When the Va_V⁰ defect (site 3 of 3) in NbVN₂ (P6̄, No. 174) (simulation box of 36 atoms) is calculated with r2SCAN+D3(BJ)-ATM, the density of electronic states g(E) within roughly 0.4 eV on either side of the Fermi level is 0.267 states/eV per atom.
We ran DFT-PBEsol on MgZnTe₂ (Cm, No. 8) and found that its a-axis length is 7.631 Å, its lattice parameter b is 4.406 Å, its unit-cell parameter c is 7.714 Å, its density is 4.678 g/cm^3, its mean distance to the closest neighbouring atom is 2.671 Å and its mean interatomic distance between zinc and its 4 nearest neighbouring atoms is 2.664 Å.
We ran DFT-PBE on the (001) surface of Mg2Zn (C2/c) (12.4 Å film) and found that its mean distance to the closest neighbouring atom is 2.927 Å, its distance between the top and bottom atomic planes of the slab is 10.19 Å and its separation of the closest pair of atoms is 2.913 Å.
When Zn substituting for Ni in B2 NiAl (Pm-3m) (1 in 16) is calculated with DFT-PBE, the a-axis length is 2.905 Å, the avg. dopant–NN distance (8 neighbors) is 2.587 Å and the volumetric strain based on volume per atom is 1.295 %.
We ran DFT-PBE on the (010) surface of orthorhombic NiGe (Pnma) (3.5 Å film) and found that its mean distance to the closest neighbouring atom is 2.387 Å, its distance between the top and bottom atomic planes of the slab is 2.643 Å and its separation of the closest pair of atoms is 2.387 Å.
Measurements on SnO2 (P42/mnm) find a volume of 11.92 Å³/atom (diffraction). When α-PbO2-type SnO2 (Pbcn) is calculated with rigid-ion Morse (force field), the mean atomic volume is 11.8 A^3/atom.
When a sheet of 3R-Ta₂CS₂ (R3̄m, No. 166) (2L) is calculated with PBE+D3(BJ), the density of electronic states g(E) within roughly 0.2 eV on either side of the Fermi level is 0.261 states/eV per atom.
When Sn₅Si₉ (Cm, No. 8) is calculated with DFT (r2SCAN), the density of electronic states g(E) within roughly 0.4 eV on either side of the Fermi level is 0.047 states/eV per atom.
When Mg₅Se₂Te₃ (100) (C2/m, No. 12) (9.2 Å thick layer) is calculated with PBE0@PBE, the calculated bandgap energy is 3.02 eV.
We ran PBE+D4 on MgCd4Se3Te2 (R3m) and found that its electron band mass is 0.07 mₑ.
We ran DFT-PBEsol on LaCu₃Ni₂ (Cmmm, No. 65) and found that its mean interatomic distance between copper and its 6 nearest neighbouring atoms is 2.465 Å.
When wurtzite AlAs (101̄0) (P6₃mc, No. 186) (13.9 Å thick layer) is calculated with DFT-PBE, the surface energy is 0.62 J/m^2.
We ran vdW-DF2 on TaSTe (001) (I4̄m2, No. 119) (5.2 Å thick layer) and found that its density of electronic states g(E) within roughly 0.2 eV on either side of the Fermi level is 0.476 states/eV per atom.
We ran DFT-PBEsol on a sheet of WMoTeSe3 (remark: doubtful: the gap is so narrow that the bands may be crossed or inverted) and found that its calculated bandgap energy is 0.04 eV.
When BiSb (P2/m, No. 10) is calculated with hybrid DFT (HSE06), the calculated bandgap energy is 0.00 eV.
We ran SevenNet-l3i5 (machine-learned potential) on TiNbN₂ (112̄0) (P3m1, No. 156) (4.8 Å thick layer) and found that its surface energy is 1.13 J/m^2.